WC-type NbN [P6̄m2, no. 187] / AM05 / mean atomic volume: 10.6 Å3/atom [observed: volume 10.44 Å³/atom (diffraction)]